Simulation summary

Compound, Space group, System, Theory, Remark, Result, measured
alpha-cristobalite germanium dioxide, "P4₁2₁2, No. 92", "(110) biaxial strain, ε = -1.6%", GLLB-SC, -, calculated band gap 6.30 eV, "unstrained GeO2 (rutile, P42/mnm): band gap = 4.68 eV (10 K, optical absorption)"
Al₂BiLaO₆, "I-42m, No. 121", -, WC, doubtful, hole effective mass (harmonic mean over directions) 1.316 m_0, -